Computed values

Q: What does HSE06 give for PbZn$_{3}$Te$_{4}$ (R3m)?
A: The formation energy from the elements is -0.5 eV per atom.

Task: estimate the MACE-MPA-0 (machine-learned potential) result for RuPtNi4 (C2/m).
Answer: formation energy from the elements 0.0 eV per atom

Task: estimate the PET-MAD-S 1.6 (machine-learned potential) result for Y$_{4}$TiN$_{5}$ (I4/m).
Answer: formation energy from the elements -1.9 eV per atom

Task: estimate the PET-OMAD-S (machine-learned potential) result for SnGe$_{13}$Si$_{2}$ (P3m1).
Answer: formation energy from the elements 0.0 eV per atom

Q: What does HSE06 give for MgZn$_{2}$Cl$_{6}$ (C2/m) (remark: doubtful: it includes the strain energy of another functional's geometry)?
A: The formation energy from the elements is -1.5 eV per atom.

Q: What does r2SCAN give for Sc$_{3}$IrRhSn (I4/mmm)?
A: The formation energy from the elements is -0.9 eV per atom.

Task: estimate the r²SCAN+rVV10 result for Sc$_{4}$CoPd$_{2}$Zn (R-3m).
Answer: formation energy from the elements -0.6 eV per atom

Task: estimate the mBEEF result for Zr2NiAu3 (P4mm) (remark: doubtful: it includes the strain energy of another functional's geometry).
Answer: formation energy from the elements -0.7 eV per atom

Q: What does PET-OMat-S (machine-learned potential) give for Nb$_{2}$SnC MAX phase (P6$_{3}$/mmc)?
A: The formation energy from the elements is -0.5 eV per atom.

Task: estimate the OFR2 result for La$_{3}$Pd$_{4}$Cu$_{4}$ (Immm).
Answer: formation energy from the elements -0.5 eV per atom

Task: estimate the HSE06 result for Ni$_{5}$Al (Pmmn) (remark: doubtful).
Answer: formation energy from the elements -0.3 eV per atom

Q: What does SevenNet-0 (machine-learned potential) give for VW2Pd12 (I4/m)?
A: The formation energy from the elements is -0.1 eV per atom.

Task: estimate the HSE06+D3(BJ) result for Si$_{4}$H$_{11}$NO$_{2}$Te (Pmn2$_{1}$) (remark: doubtful: it includes the strain energy of another functional's geometry).
Answer: formation energy from the elements 0.0 eV per atom

Q: What does LAK give for TiS (P6$_{3}$/mmc)?
A: The formation energy from the elements is -1.5 eV per atom.
As measured, TiS (P63/mmc) has a formation enthalpy of -271.96 kJ/mol (NiAs type, 298 K).

Q: What does r²SCAN+D3(BJ) give for MgAg$_{2}$TiSe$_{4}$ (I-4)?
A: The formation energy from the elements is -0.8 eV per atom.

Task: estimate the PBEsol result for FeCo2Rh (Pmm2) (remark: not the ground state).
Answer: formation energy from the elements 0.1 eV per atom

Q: What does optPBE-vdW give for ScSeCl (Pmmn)?
A: The formation energy from the elements is -2.0 eV per atom.

Task: estimate the r2SCAN result for Ca$_{2}$YSbO$_{6}$ (Fm-3m).
Answer: formation energy from the elements -2.8 eV per atom

Q: What does r2SCAN give for Ba2BiNbO6 (C2/m) (remark: doubtful: it includes the strain energy of another functional's geometry)?
A: The formation energy from the elements is -2.7 eV per atom.

Q: What does r²SCAN+rVV10 give for CaCu$_{3}$Si$_{2}$ (P6/mmm) (remark: doubtful: it includes the strain energy of another functional's geometry)?
A: The formation energy from the elements is -0.2 eV per atom.

Q: What does RPA@r²SCAN give for MnHfF$_{6}$ (R-3) (remark: doubtful: it includes the strain energy of another functional's geometry)?
A: The formation energy from the elements is -3.6 eV per atom.

Task: estimate the PBEsol result for LiHfRhSn (F-43m).
Answer: formation energy from the elements -0.8 eV per atom

Q: What does LDA give for Y2IrNi3 (R-3m) (remark: doubtful: it includes the strain energy of another functional's geometry)?
A: The formation energy from the elements is -0.6 eV per atom.

Task: estimate the LDA result for GeO2 (Fm-3m).
Answer: formation energy from the elements -1.4 eV per atom
In experiments on GeO2 (phase not stated), the formation enthalpy is -538 kJ/mol (298 K).

Q: What does PBEsol give for VWTiHf$_{2}$N$_{5}$ (Imm2)?
A: The formation energy from the elements is -1.4 eV per atom.

Task: estimate the OFR2 result for CaNb$_{2}$In$_{4}$ (I4/mmm).
Answer: formation energy from the elements -0.2 eV per atom

Q: What does PET-OMAD-S (machine-learned potential) give for Tl$_{2}$AgRhCl$_{6}$ (Fm-3m)?
A: The formation energy from the elements is -0.7 eV per atom.

Q: What does LDA give for orthorhombic perovskite MgTiO$_{3}$ (remark: doubtful: it includes the strain energy of another functional's geometry)?
A: The formation energy from the elements is -3.2 eV per atom.
When MgTiO3 (R-3) is measured, the formation enthalpy is -1570 kJ/mol (298 K, Kubaschewski's thermochemical tables).

Task: estimate the r2SCAN result for Bi$_{2}$Ge$_{2}$O$_{7}$ (Fd-3m).
Answer: formation energy from the elements -1.6 eV per atom

Task: estimate the HSE06 result for FrLi$_{3}$S$_{2}$ (P-3m1).
Answer: formation energy from the elements -1.1 eV per atom

Q: What does LDA give for PbBiAsO$_{5}$ (P-1) (remark: doubtful: it includes the strain energy of another functional's geometry)?
A: The formation energy from the elements is -1.6 eV per atom.

Task: estimate the TM result for Co$_{2}$CrS$_{4}$ (I-42m) (remark: doubtful: it includes the strain energy of another functional's geometry).
Answer: formation energy from the elements -0.4 eV per atom